Simulation summary

Task: estimate the GGA-PBEsol result for Zr4C3S (R-3m).
Answer: volume 14.0 Å³/atom

Task: estimate the r²SCAN result for maslovite (PtBiTe).
Answer: volume 25.3 Å³/atom

Task: estimate the r²SCAN result for Be4H3Cl5 (P2).
Answer: volume 16.8 Å³/atom

In the lab, Bi2GeTe4 (R-3m) shows a volume of 29.61 Å³/atom (diffraction).
Q: What does rev-vdW-DF2 give for Bi2GeTe4 (R3m)?
A: The volume is 32.9 Å³/atom.

Experiment gives HgAs2O6 (P-31m) a volume of 11.28 Å³/atom (293 K, diffraction).
Q: What does r2SCAN+rVV10 give for HgAs2O6 (P-31m)?
A: The volume is 11.4 Å³/atom.

Q: What does r2SCAN+rVV10 give for the scandium niobium carbide Sc6Nb2C5 (R-3m)?
A: The volume is 15.1 Å³/atom.

Q: What does r²SCAN give for LuNa3Sb2F12 (Pc)?
A: The volume is 12.9 Å³/atom.

Task: estimate the r2SCAN+rVV10 result for the barium lead sulfide Ba3Pb5S8 (Pmm2).
Answer: volume 28.8 Å³/atom